Simulation summary

When CdCr2Se4 (Fd-3m) is measured, the electronic permittivity is 11.3 (spinel, 80 K). According to PBE+D3, spinel cadmium chromium selenide (remark: D3 may have made this false) has an electronic permittivity of 12.6. At the revPBE+D3 level, BaSm2CuO5 [Pnma] shows an electronic permittivity of 6.57. According to HSE06+D3, monoclinic CaFeSi2O6 [C2/c] has an electronic permittivity of 3.03. When InI (Cmcm) is measured, the electronic permittivity is 7.7. At the PBE0 level, orthorhombic indium(I) iodide [Cmcm] shows an electronic permittivity of 7.38. At the r2SCAN meta-GGA level, spinel sodium tungstate (r2SCAN+rVV10 optimized structure) shows an electronic permittivity of 2.76. When LiF (Fm-3m) is measured, the electronic permittivity is 1.92 (rocksalt, long-wavelength electronic). At the PBE0 level, LiF [Fm-3m] shows an electronic permittivity of 1.96. At the DFT-LDA level, orthorhombic calcium gallate [Pna2_1] shows an electronic permittivity of 3.59. When CsBr (Pm-3m) is measured, the electronic permittivity is 2.78. At the DFT (PBEsol) level, CsCl-type CsBr [Pm-3m] shows an electronic permittivity of 3.19. When KBr (Fm-3m) is measured, the electronic permittivity is 2.3 (square of refractive index). At the r²SCAN+rVV10 with independent particles and G0W0's gap level, rock-salt KBr [Fm-3m] (on the r2SCAN+rVV10 structure) shows an electronic permittivity of 2.36. Experiment gives CdSe (P63mc) an electronic permittivity of 5.8 (wurtzite). At the HSE06 hybrid DFT level, hexagonal cadmium selenide (r2SCAN+rVV10 optimized structure) (remark: on the structure from r²SCAN+rVV10) shows an electronic permittivity of 5.96. At the PBEsol+U level, spinel CoCr2O4 [Fd-3m] (remark: on the crystal relaxed again in that) shows an electronic permittivity of 5.95. Experimentally, CaO (Fm-3m) has an electronic permittivity of 3.4 (rock salt). At the r²SCAN with independent particles and G0W0's gap level, lime (calcium oxide) (r2SCAN-optimized structure) shows an electronic permittivity of 3.09. At the revPBE+D3 level, PrAlO3 [R-3c] shows an electronic permittivity of 4.61. According to r2SCAN meta-GGA, α-copper(I) azide has an electronic permittivity of 5.46. Experiment gives SrF2 (Fm-3m) an electronic permittivity of 2.07 (on a single crystal). According to RPBE, cubic strontium fluoride [Fm-3m] has an electronic permittivity of 2.16. According to HSE06+D3, cubic double perovskite strontium aluminum niobate has an electronic permittivity of 4.03. In the lab, ZnS (F-43m) shows an electronic permittivity of 5.13 (cubic). According to r2SCAN meta-GGA, zinc-blende ZnS (r2SCAN+rVV10 optimized structure) has an electronic permittivity of 5.43. As measured, NaF (Fm-3m) has an electronic permittivity of 1.74 (NaCl structure, square of refractive index). At the r²SCAN+D3 level, rock-salt NaF [Fm-3m] shows an electronic permittivity of 1.82. In the lab, SrS (Fm-3m) shows an electronic permittivity of 4.36 (rock-salt). At the HSE06 hybrid DFT level, rock-salt strontium sulfide shows an electronic permittivity of 4.20. Experiment gives Mg2Sn (Fm-3m) an electronic permittivity of 15.5. According to r²SCAN+D3, antifluorite magnesium stannide [Fm-3m] has an electronic permittivity of 14.9. At the RPBE level, Mg3(BO3)2 [Pnnm] shows an electronic permittivity of 2.86. At the HSE06+D3 level, BaNd2CuO5 [P4/mbm] shows an electronic permittivity of 4.47. In the lab, CsCl (Pm-3m) shows an electronic permittivity of 2.62. According to PBE0, alpha-CsCl [Pm-3m] has an electronic permittivity of 2.63. Experimentally, CdP2 (tetragonal) has an electronic permittivity of 7.7 (single crystal, along c, 300 K, infrared reflectivity oscillator fit). At the DFT (PBEsol) level, β-cadmium diphosphide [P4_32_12] shows an electronic permittivity of 10.2.